Calculated properties

Pd5SbP (P4/mmm); r²SCAN; volume 16 Å³ per atom
GeO2 doped to 10^18 cm⁻³ with aluminum, grown at 700 °C in 10^0 bar of hydrogen with the anion chemical potential a fraction 0.8 of the way from the anion-poor to the anion-rich limit, and subsequently annealed at 700 °C; VASP (PBEsol) (remark: hydrogen from H2 or its compound with the anion, whichever gives it the lower chemical potential); acceptor level above the valence band maximum 0.112 eV
lithium zinc vanadate (Pna21); r²SCAN; density ρ 3.45 g/cm3; ΔE vs. competing phases 27 meV per atom; cohesive energy 5.02 eV per atom; vs expt.: LiZnVO4 (spinel, Fd-3m): density = 4.34 g/cm³ (high-pressure spinel form, X-ray density)
Al with 0.3% Ca, 200 nm grains and Σ5(310) boundaries; our DFT code (PBE) with saddles; residual solute concentration in the matrix 0.236 at%; energy change upon segregation ΔE_seg -1.43 eV; log₁₀ of the lifetime τ in hours 3.53
CeRh (Pm-3m); GGA-PBE; largest atomic magnetic moment 0.51 Bohr magnetons; magnetisation μ0M 0.15 T; modulus of the electron spin polarization P(EF) 68 %; energy gain of the FM state over the most stable alternative spin configuration 7 meV per magnetic atom
AgYTe2 (Pnma); r²SCAN+rVV10; volume 30 Å³ per atom
MgAc2Lu(100) (Fm-3m); r²SCAN; surface energy per unit area 0.9 J/m^2
CsCu5Se3 (Pmma); r²SCAN; density ρ 6.16 g/cm3; ΔE vs. competing phases 10 meV per atom; cohesive energy 3.50 eV per atom
MgNiAs (Pnma), (101) surface; PET-MAD, on a structure that it relaxed and DFT didn't; MLIP adsorption energy E_ads of Cl at the MLIP-relaxed geometry -2.25 eV
hexagonal molybdenum ditelluride; r²SCAN+D4; volume 26 Å³ per atom; vs expt.: volume = 24.96 Å³/atom (diffraction)
potassium arsenite (Pbcm); r²SCAN+rVV10; density ρ 3.50 g/cm3; ΔE vs. competing phases -53 meV per atom; cohesive energy 4.13 eV per atom
SnAlBaH (P3m1); r²SCAN+rVV10; net spin moment 0.0 Bohr magnetons per atom
Rb6Sr3P4S16 (I-4c2); an estimate of Eu²⁺'s light (r²SCAN+U ΔSCF and a learned potential's force constants, scaled to measurement); estimated Eu²⁺ 5d–4f emission energy 2.10 eV
cadmium chloride (R-3m); HSE06+D3; volume 24 Å³ per atom; vs expt.: volume = 24.94 Å³/atom (diffraction)
+1.5% strained Pt3Au/Ir(111) surface at 120 °C; RPBE; minimum exchange energy with the second layer 0.84 eV
BeZnTe2(010) (Pmn21); band alignment in G0W0 (on r²SCAN's bands); G₀W₀ ionisation potential (IP) 6.10 eV; G0W0 electron affinity of the most stable surface 3.09 eV
HgRu2Ba2As2 (P4/mmm); r²SCAN+rVV10; volume 25 Å³ per atom
delafossite LaCuO2 (R-3m); r²SCAN+rVV10; Debye average elastic wave velocity (vm) 2.36 km s⁻¹; highest acoustic velocity v_max over all propagation directions 6.17 km s⁻¹; speed of the slowest acoustic mode in its slowest direction 1.32 km s⁻¹; polycrystalline acoustic impedance 28.1 MRayl; Cahill minimum thermal conductivity κ_min at 300 K 0.71 W m-1 K-1
neighborite (sodium magnesium fluoride); r²SCAN; net spin moment 0.0 Bohr magnetons per atom
Co2BaGeSi(001) (I4mm), nonmagnetic calculation; r²SCAN; surface energy per unit area 0.9 J/m^2
ZrNiP (Pnma); r²SCAN; net spin moment 0.0 Bohr magnetons per atom
BiAg11(001) (C2/m); GGA-PBEsol; surface energy per unit area 0.3 J/m^2
Li13Ta4O16F (I4/m); HSE; calculated Eg 5.0 eV
Pt2IrCa3Sr3 (P-62m), pair: Ir Pt; a learned potential; ML-potential energy change for the most favourable interchange of two atoms (ML-relaxed cells, not DFT-relaxed) 0.22 eV; lowest alternative site-ordering energy with the crystal as zero, by MLIP on cells optimised with the MLIP and not DFT (smallest cells, or any cell when clearly below zero) 23 meV per atom
cubic dysprosium dihydride; r²SCAN (remark: 4f moments left out); net spin moment 0.0 Bohr magnetons per atom
ZnSe doped to 10^19.5 cm⁻³ with nitrogen, grown at 500 °C in 10^−1 bar of hydrogen with the anion chemical potential a fraction 0 of the way from the anion-poor to the anion-rich limit, and subsequently annealed at 450 °C; VASP (PBEsol with hybrid band edges); log10 hole carrier concentration (cm-3) 17.07; μ − μ_sat 0.0291 eV
Cs3As2Cl9 (R3m); r²SCAN; electronic contribution to the dielectric constant from r2SCAN 3.38
Nb-doped WS2 (10^20.55 cm⁻³) grown at 1100 °C with an anion share of 0.85; VASP (PBEsol); log10 hole carrier concentration (cm-3) 20.55; μ − μ_sat -0.315 eV
antiferrodistortive strontium titanate; r²SCAN+rVV10; volume 12 Å³ per atom; vs expt.: volume = 11.84 Å³/atom (diffraction)
NiK2P (Cmcm); r²SCAN; density ρ 2.53 g/cm3; cohesive energy 2.72 eV per atom; D(EF) 0.608 per eV per atom
LaLuTe3 (Cmcm); GGA-PBE; formation enthalpy -1.5 eV per atom
MgAg3CsTe3 (Pmm2); r²SCAN+rVV10; net spin moment 0.0 Bohr magnetons per atom